Calculated properties

crystal; symmetry; system; method; remark; result; lab value
monoclinic Ni2Pd2Si3Ge; #6; -; LDA; -; density of states within about 0.2 eV of the Fermi level 0.314 states/eV per atom; -
GeSi4; R-3m; -1% biaxial strain in the (0001) plane; PBE; -; "lattice constant c 47.94 Å; density 2.971 g/cm³; mean distance to the nearest neighbour 2.367 Å; shortest distance from Ge to its first shell of neighbours 2.385 Å; longest distance from Ge to its first shell of neighbours 2.423 Å"; -
CuAu-ordered Ga2PAs; P-4m2; -3% biaxial strain in the (001) plane; r2SCAN; without LO-TO splitting; top optical phonon 375 cm⁻¹; -
monoclinic YTaO4; #12; -; PBE0@PBE; -; calculated smallest direct gap 6.917 eV; YTaO4 (C2/c): band gap = 5.0 eV (transmittance)
rhombohedral Y2ScAlN4; #160; -; PBE; doubtful: it includes the strain energy of another functional's geometry; energy of formation -1.5 eV per atom; -
NbSe2; -; atomically thin sheet, biaxial strain ε∥ = +2.4%; RPBE; -; lowest optical phonon at the zone centre (negative if imaginary) 113.8 cm⁻¹; -
trigonal Ga2Al4NSb5; #156; -; LAK; doubtful: it includes the strain energy of another functional's geometry; energy of formation -0.1 eV per atom; -
rhombohedral Li2NbAsO6; #146; -; MACE-MPA-0 (machine-learned potential); -; bulk modulus 74 GPa; -